Simulation summary

C14H12O8S4 [P-1], at 4.5 GPa by rVV10 → volume 9.1 Å³/atom; vs experiment: C14H12O8S4 (P-1) at ambient pressure: volume 11.43 Å³/atom (100 K, diffraction)
Cu3Se2 [R32] by AM05 → density of states within about 0.2 eV of the Fermi level 0.866 states/eV per atom
MgCdS2 [P3m1], (10-10) in-plane biaxial strain of +2% by HSE06 → theoretical smallest direct gap 2.834 eV, hole mass (harmonic mean over directions) 0.583 m_e, energy relative to the unstrained cell 5.076 meV/atom, mean in-plane stress, positive in tension 1.689 GPa
IrNi3Cu4 [Cmm2] by MACE-MPA-0 (machine-learned potential) (remark: without LO-TO splitting) → highest zone-center phonon frequency 250 cm-1